We ran SOGGA on the Ni₃Se₄Te₂ (010) surface (C2/m) (7.3 Å thick film) and found that its vacuum work function is 5.0 eV. We ran DFT-r2SCAN on Pd₇Ti (I4/mmm) (remark: doubtful) and found that its N(E) within ~0.4 eV of E_F is 0.760 states/eV per atom. When ordered Cs₀.₇₅Rb₀.₂₅BiH (P1) is calculated with DFT-PBEsol, the mean interatomic distance between rubidium and its 3 nearest neighbouring atoms is 3.342 Å. We ran DFT-HSE06 on the Rh₃W (100) surface (Pmmn) (6.5 Å thick film) and found that its vacuum work function is 5.2 eV. When CoMn₃ (I4/mmm) is calculated with DFT-PBEsol (remark: doubtful; without LO-TO splitting), the top zone-centre optical mode is 282 cm⁻¹. We ran DFT-PBEsol on the I_Se defect in NiAs-type SeTi (sublattice concentration 1/18) and found that its N(E) within ~0.4 eV of E_F is 0.636 states/eV per atom. We ran DFT-r2SCAN on the Bi_Pt defect in L12 Cu₃Pt (sublattice concentration 1/8) and found that its lattice parameter along the a axis is 3.715 Å, its mean distance between the dopant and its 12 nearest neighbours is 2.714 Å and its lattice volume change on a per-atom basis is 2.626 %. When ErGa4V2 (I4/mmm) is measured, the volume is 16.22 Å³/atom (diffraction). When ErGa₄V₂ (I4/mmm) is calculated with DFT-PBEsol, the average volume per atom is 16 Å^3/atom. We ran DFT-HSE06 on the Pb_Ga defect (4-fold site) in Ga₃K (F222) (sublattice concentration 1/18) (remark: doubtful: it includes the strain energy of another functional's geometry) and found that its ΔE_sub is 1.1 eV. When PtSSe₂Y₄ (P2/m) is calculated with DFT-r2SCAN, the lattice parameter along the a axis is 7.085 Å, the unit-cell parameter b is 3.983 Å and the lattice parameter c is 7.131 Å. When the Cᵢ× defect in MoNb₅Sn₂ (P-4m2) (32-atom host supercell) is calculated with DFT-r2SCAN, the largest displacement of a host atom is 0.335 Å. We ran DFT-HSE06 on the V_Co× defect in CoMnNi₆ (C2/m) (32-atom supercell, elemental reference states) (remark: doubtful: it includes the strain energy of another functional's geometry) and found that its formation energy E_f is 1.6 eV. When Cu₂HgS₂Se₂Si (Fmm2) is calculated with r2SCAN+SOC, the harmonic average of the effective mass of holes over crystal directions is 0.402 m0. When the In_Mg defect (next to 3 Se and 1 Te) in Cd₄Mg₂Se₃Te₃ (Cm) (sublattice concentration 1/6) is calculated with DFT-r2SCAN, the lattice parameter along the a axis is 16.53 Å, the unit-cell parameter b is 4.485 Å, the lattice parameter c is 10.63 Å, the mean distance between the dopant and its 4 nearest neighbours is 2.829 Å and the lattice volume change on a per-atom basis is 1.406 %. When CoPdZr₄ (P4/mcc) is calculated with EAM (force field), the average volume per atom is 20 Å^3/atom. We ran DFT (LDA) on the Ag₂AuS₂ (101) surface (I4/mmm) (10.8 Å thick film) (remark: doubtful: it includes the strain energy of another functional's geometry) and found that its specific surface energy is 0.4 J/m². When the AlCa₆Zn (100) surface (I4/mmm) (7.9 Å thick film) is calculated with DFT-HSE06, the vacuum work function is 3.0 eV. When the ordered Mg₀.₅Hg₀.₅Te (11-20) surface (P3m1) (4.6 Å thick film) is calculated with DFT-r2SCAN, the specific surface energy is 0.2 J/m². When the Rh_Al defect in 3R-AgAlO₂ (sublattice concentration 1/13) is calculated with DFT (LDA) (remark: doubtful: it includes the strain energy of another functional's geometry), the ΔE_sub is 5.9 eV. When the (001) surface of BaSO4 (Pnma) (10.7 Å film) is calculated with DFT-HSE06, the specific surface energy is 0.3 J/m². When the (100) surface of θ-Al2O3 (C2/m) (5.7 Å film) is calculated with HSE06@PBE, the ionization potential (IP) is 8.3 eV. When the AlBiPt₂Zr₂ (110) surface (I-42d) (11.2 Å thick film) is calculated with DFT-HSE06, the EA is 3.8 eV. We ran DFT (LDA) on the ordered Hf₀.₅Zr₀.₅O₂ (110) surface (I4₁/amd) (5.3 Å thick film) and found that its EA is 2.3 eV. When a 2D slab of MoReS₄ (Cm) (2-layer) is calculated with r2SCAN+rVV10+SOC, the computed band gap is 0.3 eV. When Bi₃Sb₅Sc₁₀Te₂ (Amm2) is calculated with DFT-PBEsol, the N(E) within ~0.4 eV of E_F is 0.325 states/eV per atom and the Sc₅Bi₄Te–Sc₅Sb₄Te mixing energy (I4/mmm endmembers as reference) is 2.122 meV per atom. When Hf₃NiRu₂ (P4/mmm) is calculated with DFT-r2SCAN, the enthalpy of formation is -0.7 eV/atom. When a neutral P interstitial in PdMoP2 (P63/mmc) (32-atom cell, from the pure elements) is calculated with PET-OMat-S (machine-learned potential), the formation energy E_f is 2.6 eV. We ran DFT-PBEsol on AlHf₂N MAX phase (remark: without LO-TO splitting) and found that its top zone-centre optical mode is 548 cm⁻¹. We ran OFR2 on Hf5BN4 (I4/m) and found that its N(E) within ~0.4 eV of E_F is 0.248 states/eV per atom. We ran DFT-PBEsol on Gd substituting for Ru in B2 RuAl (Pm-3m) (25% Gd) and found that its N(E) within ~0.4 eV of E_F is 0.537 states/eV per atom, its spin polarization P close to the Fermi level is 0.22 %, its total magnetic moment per cell is 7.425 μB and its largest local spin magnetic moment μ_spin is 6.974 μB. We ran DFT-PBEsol on NaTl3Br4 (Cmmm) and found that its bulk modulus is 21 GPa. We ran N12 on the S_Se defect in a sheet of Se₂Te (sublattice concentration 1/24) and found that its ionization potential (IP) is 5.0 eV.